| compound | symmetry | case | theory | remark | result | experimental value |
|---|---|---|---|---|---|---|
| tetragonal SrPt2GaGe(100) | P4/nmm, no. 129 | 4.3 Å thick layer | HSE06 | - | calculated energy band gap 0.00 eV | - |
| Ba3Zn2Sn2Pb2 | Cm | - | HSE06 | - | mean atomic volume 33.9 A^3/atom | - |
| hexagonal W6CoNi3Al6 | P-6, no. 174 | - | SevenNet-0 (machine-learned potential) | - | E_f -0.11 eV per atom | - |
| BaCoSO | P21/m | La substituting for Ba, 1 in 8 | r²SCANh | - | calculated largest eigenvalue gap in the neighborhood of the Fermi level 1.562 eV; calculated HOMO-LUMO gap 1.562 eV; M_tot per cell 1 μB; maximum spin magnetic moment on a single atom 2.417 μB | undoped BaCoSO (Cmcm): band gap = 1.3 eV (single crystal, 295 K, optical conductivity from reflectance) |
| rhombohedral FrKCl2(11-20) | R-3m, no. 166 | 7.0 Å thick layer | HSE06 | - | average nearest-neighbor distance ⟨dNN⟩ 3.219 Å; z_max − z_min of the slab's atomic positions 5.054 Å; shortest interatomic contact 3.115 Å | - |
| monoclinic MgV3O4F4 | Pm, no. 6 | neutral vanadium-site vacancy (next to 6 O), cell size N_atoms = 24 | PBEsol+DMFT | - | largest long-lived d-shell local moment in the paramagnetic state 1.673 μB; largest instantaneous d-shell moment m_inst 2.052 μB | - |
| In5Ga2Sb7 | I-4m2 | S substituting for Sb (site 3 of 4), 1 in 14 | r²SCAN+SOC | doubtful: it includes the strain energy of another functional's geometry | ΔE_sub -0.06 eV | - |
| tetragonal V3Cr5(110) | P4/mmm, no. 123 | 4.0 Å thick layer | HSE06 | doubtful: it includes the strain energy of another functional's geometry | surface energy per unit area 3.48 J/m² | - |